Within rev-vdW-DF2, PI4Br (P-43m, #215) is found to have a density of 3.87 g/cm³ and an energy above competing phases of 13 meV/atom.

LuPt2In (Fm-3m) was studied in r²SCAN, where its density equals 15.18 g/cm³, its energy above competing phases equals 40 meV/atom, its cohesive energy equals 5.54 eV/atom and its states at Fermi level equals 0.40 per eV per atom.

KSb2O3Br (R3m, #160) was studied in r²SCAN+rVV10, where its net moment equals 0.00 μB/atom.

Within r²SCAN+U+rVV10, NaCaMnF6 (P2_1, #4) (remark: the magnetic order is undecided) is found to have a largest atomic moment of 3.25 μB, a magnetisation of 0.00 T and a lead of parallel spins over the best other order of 0.0 meV per magnetic atom.

Within r²SCAN+U, LiMn2AlO6 (R3, #146) is found to have a largest atomic moment of 2.61 μB, a magnetisation of 0.78 T and a lead of parallel spins over the best other order of 2 meV per magnetic atom.

ThCo2B2 (I4/mmm, #139) was studied in GGA-PBE, where its volume equals 12.7 Å³/atom.

Within r²SCAN, LuCo2Al2 (P-3m1, #164) is found to have a largest atomic moment of 1.18 μB, a magnetisation of 0.00 T, a size of the spin polarisation at Fermi level of 0.0 % and a lead of parallel spins over the best other order of -36 meV per magnetic atom.

CsMnFeTe3 (C222_1, #20) was studied in r²SCAN+rVV10, where its density equals 5.08 g/cm³ and its cohesive energy equals 3.42 eV/atom.

In the lab, InS (Pnnm) shows a formation enthalpy of -138.1 kJ/mol, or -0.7157 eV/atom (298.15 K). InS (Pnnm, #58) was studied in GGA-PBE, where its energy of formation equals -0.52 eV/atom.

Hf2OSeS2 (Pmm2) was studied in r²SCAN+rVV10, where its energy of formation equals -2.06 eV/atom.

MnInBi (P4/nmm, #129) was studied in the learned potential PET-OMATPES, at its own relaxed structure and not DFT's, where its volume in a learned potential, at its own relaxed structure equals 25.96 Å³ per atom, its formation energy in a learned potential, at its own relaxed structures equals -0.010 eV per atom and its energy above rivals in a learned potential, at its own relaxed structures equals 103 meV per atom.

Within GGA-PBEsol, Li2MnCl4 (Fd-3m) is found to have a width W of the frontier d bands of 0.59 eV, a strongest hopping in the frontier d bands of 0.060 eV and a spread of the frontier d orbitals' levels of 0.27 eV.

As measured, Ba2CaB6O12 (R-3) has an optical gap of 6.97 eV (single crystal, UV transmission cutoff). Ba2CaB6O12 (R-3, #148) was studied in G0W0 with the Bethe-Salpeter equation (from r²SCAN) (remark: estimated for the indirect exciton, with the direct one at 7.45 eV), where its calculated optical gap by G0W0 and the Bethe-Salpeter equation equals 7.11 eV.

When CrO3 (Ama2) is measured, the volume is 14.71 Å³/atom (diffraction) and the formation enthalpy is -578 kJ/mol (298 K). CrO3 (Ama2, #40) (compare: mixture) was studied in DFT-LDA, where its volume in LDA equals 13.08 Å³ per atom and its formation energy in LDA equals -1.806 eV per atom.

La3I7 (P-3, #147) was studied in r²SCAN+rVV10, where its density equals 5.13 g/cm³, its energy above competing phases equals 98 meV/atom, its cohesive energy equals 3.89 eV/atom and its states at Fermi level equals 0.61 per eV per atom.

Within HSE, IrAsP (P2_1/c, #14) is found to have a calculated least direct gap of 1.76 eV.

Na2NiN (P2/c, #13) was studied in r²SCAN, where its density equals 3.27 g/cm³, its energy above competing phases equals 97 meV/atom and its cohesive energy equals 2.98 eV/atom.

As measured, Sb2S3 (Pnma) has a volume of 24.22 Å³/atom (128 K, diffraction). stibnite (Sb2S3) was studied in r²SCAN+rVV10, where its volume equals 24.7 Å³/atom.

As measured, GaTe (C2/m) has a formation enthalpy of -78 kJ/mol (298 K, calorimetry). Within r²SCAN+D4, hexagonal GaTe (P63/mmc) is found to have an energy of formation of -0.42 eV/atom.

Within r²SCAN+D4, PSCl3 (P6_3mc, #186) is found to have a volume of 30.2 Å³/atom.

Within r²SCAN, NiBeSi (Pnma, #62) is found to have a volume of 10.1 Å³/atom.

Within r²SCAN, LaPtBe (P6_3/mmc, #194) is found to have an energy of formation of -0.81 eV/atom.

In experiments on ZnWO4 (P2/c), the formation enthalpy is -1231 kJ/mol (298 K, Kubaschewski's thermochemical tables). Within GGA-PBE, ZnWO4 (Cmcm, #63) is found to have an energy of formation of -1.90 eV/atom.

Within PBEsol+DMFT at 600 K, Sr2CuO2F2 (I4/mmm) (double counting: following, kelvin: 600) is found to have a magnetic ions' share of the states at the poorer edge of the gap by DMFT, taken as 0 if there is no gap or a wide band sets it of 0.0 %.

Li3Mn2Cu2P3 (I4mm, #107) was studied in r²SCAN, where its largest atomic moment equals 3.70 μB, its magnetisation equals 0.00 T and its lead of parallel spins over the best other order equals -470 meV per magnetic atom.

SiONH (P32) was studied in HSE, where its net moment equals 0.00 μB/atom.

In the lab, HoOCl (P4/nmm) shows a formation enthalpy of -239.2 kcal/mol, or -3.458 eV/atom (298 K). HoOCl (R-3m) was studied in r²SCAN+rVV10, where its energy of formation equals -3.56 eV/atom.

Within r²SCAN, CsBaBi (P-62m, #189) is found to have a net moment of 0.00 μB/atom.

Al2IrO6 (P42/mnm) was studied in r²SCAN, where its net moment equals 0.00 μB/atom.

Within r²SCAN, CsCoO2 (Cmcm, #63) is found to have an energy of formation of -1.43 eV/atom.

In the lab, Ag2GeS3 (Cmc21) shows a formation enthalpy of -0.342 eV/atom (298 K, EMF). Ag2GeS3 (Cc) was studied in r²SCAN, where its energy of formation equals -0.30 eV/atom.

Experimentally, CdIn2S4 (Fd-3m) has a band gap of 2.3 eV (spinel). Within HSE, cadmoindite (CdIn2S4) is found to have a calculated band gap of 2.24 eV.